Computed values

hybrid DFT (HSE06) run on Ba2IrAl [R3m] finished: mean atomic volume = 37 Å³ per atom
PET-OMAD-S+D3(BJ) (machine-learned potential) run on K2TaNbO6 [Imm2] (remark: doubtful) finished: mean atomic volume = 12 Å³ per atom
DFT-PBEsol run on Y3RhAlIn2Ge2 [Ama2] finished: mean atomic volume = 21 Å³ per atom
hybrid DFT (HSE06) run on Y4CuAg3Se8 [P3m1] finished: mean atomic volume = 26 Å³ per atom
CHGNet 0.3.0 (machine-learned potential) run on Co2P2O7 [C2/m] finished: mean atomic volume = 11 Å³ per atom; vs expt.: volume = 11.36 Å³/atom (298 K, diffraction)
DFT (r2SCAN) run on SrLaF5 [P4/mmm] finished: mean atomic volume = 14 Å³ per atom
r2SCAN+D3(BJ) run on Au2AsPO8 [C2] finished: mean atomic volume = 14 Å³ per atom
HISS+SOC run on K2In2I5Br [P1] finished: mean atomic volume = 44 Å³ per atom
DFT (r2SCAN) run on ScMnGe [I4/mmm] (remark: doubtful) finished: mean atomic volume = 18 Å³ per atom
hybrid DFT (HSE06) run on Ca2Sr6NiPd [Amm2] finished: mean atomic volume = 44 Å³ per atom
DFT-PBEsol run on Ag2HgGeS2Te2 [Fmm2] finished: mean atomic volume = 27 Å³ per atom
SevenNet-l3i5 (machine-learned potential) run on Ba3SrTa2O9 [P-3m1] finished: mean atomic volume = 16 Å³ per atom; vs expt.: Ba3SrTa2O9 (P63/mmc): volume = 16.34 Å³/atom (diffraction)
DFT (r2SCAN) run on Rh5Cu2 [Immm] finished: mean atomic volume = 13 Å³ per atom
MACE-MPA-0 (machine-learned potential) run on ScInN2 [Pmma] finished: mean atomic volume = 12 Å³ per atom
DFT-PBEsol run on Co3Ni2Ag3 [Cmmm] finished: mean atomic volume = 13 Å³ per atom
DFT-PBEsol run on Ti3ZnC [R-3m] finished: mean atomic volume = 14 Å³ per atom
DFT (r2SCAN) run on CsRu2As2 [I4/mmm] finished: mean atomic volume = 24 Å³ per atom
MACE-MPA-0 (machine-learned potential) run on BaAu [Pnma] finished: mean atomic volume = 35 Å³ per atom; vs expt.: volume = 32.83 Å³/atom (diffraction)
PET-OMat-S (machine-learned potential) run on YbNiGa [Pnma] finished: mean atomic volume = 17 Å³ per atom
PET-OMAD-S (machine-learned potential) run on Y2Cu2Ga [Immm] finished: mean atomic volume = 19 Å³ per atom
DFT-PBEsol run on TiCo8 [I4/mmm] finished: mean atomic volume = 11 Å³ per atom
hybrid DFT (HSE06) run on VGaO3 [Cmcm] (remark: not the ground state) finished: mean atomic volume = 10 Å³ per atom
DFT (r2SCAN) run on Nb4Ir5 [I4/mmm] finished: mean atomic volume = 16 Å³ per atom
hybrid DFT (HSE06) run on Ba3La3YO9 [R3] finished: mean atomic volume = 19 Å³ per atom
DFT (r2SCAN) run on Sc2TaNbO8 [P2] finished: mean atomic volume = 12 Å³ per atom
SevenNet-l3i5 (machine-learned potential) run on Ca2Sb2O2Se3 [C2/m] finished: mean atomic volume = 23 Å³ per atom
DFT-PBEsol run on Ti3Ru2Pt [P4/mmm] finished: mean atomic volume = 15 Å³ per atom
MACE-MPA-0 (machine-learned potential) run on actinium oxybromide [P4/nmm] finished: mean atomic volume = 23 Å³ per atom; vs expt.: volume = 22.62 Å³/atom (diffraction)
DFT (r2SCAN) run on Zn2GaNO2 [Cmc2_1] finished: mean atomic volume = 12 Å³ per atom
DFT-PBEsol run on Nb2FeZn [Cmmm] finished: mean atomic volume = 15 Å³ per atom
DFT-PBEsol run on Co8LiZn3Ge4 [I4/mmm] finished: mean atomic volume = 11 Å³ per atom
r2SCAN+SOC run on IrRhIn2 [Fm-3m] finished: mean atomic volume = 17 Å³ per atom